Simulation summary

Task: estimate the r²SCAN result for yttrium bismuth oxide (YBi₃O₆) in #146.
Answer: net magnetization 0.0 μB/atom

In experiments on PbO2 (P42/mnm), the volume is 13.88 Å³/atom (diffraction).
Task: estimate the r²SCAN result for PbO2 in Pnma.
Answer: cell volume per atom 13 Å3/atom

Q: What does r²SCAN give for tantalum tungsten carbide (Ta₂WC₃) in #187?
A: The rigidity modulus is 241 GPa and the elastic modulus is 590 GPa.

Q: What does r2SCAN+rVV10 give for the (110) surface plane of zinc beryllium telluride (Zn₃BeTe₄) in #215?
A: The semi-local DFT electron affinity (EA) is 3.12 eV and the E_vac − E_VBM (semilocal DFT) is 5.40 eV.